Simulation summary

Formula & Space group & Case & expt. & Theory & Remark & Result \\
\hline
Sn$_3$S$_5$Se & Cm, no. 8 & - & - & PBE+D3(BJ) & doubtful: the k-points may have missed a band edge, or a crossing of bands & computed E$_{gap}$ 1.04 eV \\
InAuCs$_2$I$_6$ & P4/mmm, no. 123 & - & - & PET-OMat-S (machine-learned potential) & - & c$_{44}$ 5.82 GPa \\
MgZnO2 & Cm & - & - & PW91 & - & average electron effective mass 0.26 m_e \\
8H-silicon carbide & - & -0.8% biaxial strain in the (0001) plane & unstrained SiC (8-layer polytype, P63mc): volume = 10.34 Å³/atom (diffraction) & DFT-PBE & - & atomic volume 10.4 Å³ per atom \\